{"compound": "GaAlO3(100)", "space_group": "Pmn2_1", "system": "6.1 Å thin film", "method": "HSEsol", "remark": "doubtful: the cells may differ in a second way, such as a distortion that only some of them made, so their differences needn't come from the stated change", "E_vac − E_CBM [eV]": 3.71}
{"compound": "LiC6", "space_group": "P6/mmm", "system": "(10-10) surface, 7.5 Å film", "method": "r2SCAN", "D(E) averaged from about 0.2 eV below to about 0.2 eV above EF [states/eV per atom]": 0.276}
{"compound": "ordered Sc0.5In0.125Al0.125Ga0.25N", "space_group": "P2/m", "method": "PET-OMAD-S (machine-learned potential)", "remark": "doubtful: the cell and its end members may not have kept one structure", "ΔH_mix relative to Sc4InAl3N8 (P2/m) and Sc4InGa3N8 (P2/m) [meV/atom]": 1.387}
{"compound": "TiGe2O6", "space_group": "C2", "system": "(001) surface, 5.9 Å film", "method": "MS2", "E_vac − E_CBM [eV]": 4.83}
{"compound": "SnF4", "space_group": "I4/mmm", "system": "two-dimensional structure, thickness of 2 layers", "method": "HSE06@PBE", "calculated smallest direct gap [eV]": 6.119}
{"compound": "Ga3Al2AsSb4", "space_group": "Imm2", "system": "(100) surface, 6.4 Å film", "method": "r2SCAN", "average distance from each atom to its closest neighbor [Å]": 2.596, "slab thickness d between the centres of the outermost atoms [Å]": 4.883, "minimum atomic pair distance r_min [Å]": 2.447}
{"compound": "NaCl-type ScSb", "method": "LDA", "a-axis lattice constant [Å]": 5.741, "ρ [g cm⁻³]": 5.853, "average distance from each atom to its closest neighbor [Å]": 2.870, "minimum atomic pair distance r_min [Å]": 2.870, "measured": "a = 5.859 Å (NaCl type)"}
{"compound": "β-Ga2O3(100)", "space_group": "C2/m", "system": "6.0 Å thin film", "method": "HSE06@PBE", "valence band maximum below the vacuum level [eV]": 8.34}
{"compound": "gahnite (ZnAl2O4)", "method": "rigid-ion Morse (force field)", "highest Γ-point phonon frequency of the simulation cell [cm-1]": 959.4}
{"compound": "Ti", "space_group": "Fm-3m", "system": "Hf substituting for Ti, 1 in 27", "method": "PBE", "remark": "doubtful: it includes the strain energy of another functional's geometry", "ΔE_sub [eV]": 0.24}
{"compound": "TiN", "system": "slab model of the (110) surface, film thickness ~8 Å", "method": "PBE+rVV10L", "D(E) averaged from about 0.2 eV below to about 0.2 eV above EF [states/eV per atom]": 0.518}
{"compound": "SnGeSb2Te5(010)", "space_group": "Cm", "system": "12.4 Å thin film", "method": "PBEsol", "E_vac − E_CBM [eV]": 3.90}
{"compound": "InSe", "space_group": "R3m", "system": "two-dimensional structure, thickness of 2 layers", "method": "PBE+D3(BJ)", "valence band maximum below the vacuum level [eV]": 5.64}
{"compound": "ordered LuTa0.5Nb0.5O4", "space_group": "P2", "method": "r2SCAN", "cell volume per atom [Å³ per atom]": 11.9}
{"compound": "PdNiAl3", "space_group": "P3m1", "method": "LDA", "cell volume per atom [Å³ per atom]": 14.3}
{"compound": "PtPd3Ge2Si2", "space_group": "Pm", "method": "LDA", "D(E) averaged from about 0.4 eV below to about 0.4 eV above EF [states/eV per atom]": 0.270}
{"compound": "half-Heusler ScAuSn", "space_group": "F-43m", "system": "(110) surface, 6.9 Å film", "method": "LAK", "WF [eV]": 4.35}
{"compound": "InAuSn8", "space_group": "C222", "method": "r2SCAN", "remark": "doubtful: it includes the strain energy of another functional's geometry", "E_f [eV/atom]": 0.10}
{"compound": "monoclinic HfO2", "space_group": "P2_1/c", "method": "HSE06", "calculated maximum bandgap in the neighbourhood of the Fermi energy [eV]": 5.566, "calculated E_LUMO − E_HOMO [eV]": 5.566, "measured": "band gap = 5.9 eV"}
{"compound": "CsMn2P2", "space_group": "I4/mmm", "system": "As substituting for P, 1 in 10", "method": "PBE", "D(E) averaged from about 0.4 eV below to about 0.4 eV above EF [states/eV per atom]": 0.675, "spin polarisation of the electronic states near the Fermi level [%]": -60.68, "net magnetic moment of the simulation cell (spin only) [μB]": 18.31, "maximum spin magnetic moment on a single atom [μB]": 1.903}
{"compound": "MgTaNbO6", "space_group": "P-42_1m", "system": "neutral Mg antisite on the Ta site, cell size N_atoms = 36", "method": "PBE", "calculated maximum bandgap in the neighbourhood of the Fermi energy [eV]": 2.687, "calculated E_LUMO − E_HOMO [eV]": 0.000}
{"compound": "NaGeN(11-20)", "space_group": "P6_3mc", "system": "7.8 Å thin film", "method": "PBE+D3", "valence band maximum below the vacuum level [eV]": 2.80}
{"compound": "ordered Hf0.75Zr0.25C", "space_group": "Cmmm", "method": "PBEsol", "a-axis lattice constant [Å]": 6.547, "unit cell dimension b [Å]": 9.258, "c-axis lattice parameter [Å]": 3.274}
{"compound": "Ga2TeSe", "space_group": "P3m1", "system": "sheet, 4 layers", "method": "LDA", "remark": "doubtful", "E_vac − E_CBM [eV]": 5.07}
{"compound": "PbBi", "space_group": "Fm-3m", "system": "(001) surface, 16.0 Å film", "method": "LDA", "remark": "doubtful: it includes the strain energy of another functional's geometry", "surface energy [J/m²]": 0.40}
{"compound": "FeB-type MnB", "space_group": "Pnma", "method": "LDA", "magnetization M [μ_B/atom]": 0.96, "measured": "saturation moment per atom = 0.96 μB (0 K)"}
{"compound": "TiPdSi2", "space_group": "Pmn2_1", "method": "PET-OMat-S (machine-learned potential)", "frequency of the lowest Γ-point optical mode (negative values denote imaginary frequencies) [cm-1]": 100.2}
{"compound": "Al2CS", "space_group": "P3m1", "system": "(11-20) surface, 6.9 Å film", "method": "r2SCAN", "E_vac − E_CBM [eV]": 3.15}
{"compound": "Al2NP", "space_group": "R3m", "system": "substitutional Ge on the P site, 1/7 substitution", "method": "PBE", "remark": "doubtful: it includes the strain energy of another functional's geometry", "ΔE_sub [eV]": 2.37}
{"compound": "ordered Ge0.25Si0.75(11-20)", "space_group": "P3m1", "system": "3.9 Å thick hydrogen-passivated film", "method": "PBEsol", "calculated band gap Eg [eV]": 2.85}
{"compound": "Sc3InO6", "space_group": "R3", "method": "PBE", "calculated band gap Eg [eV]": 3.86}
{"compound": "Cd3SeTe2", "space_group": "I-4m2", "system": "neutral Cd vacancy (next to 4 Te), 30-atom cell, from the pure elements", "method": "PBEsol", "formation energy E_f [eV]": 2.54}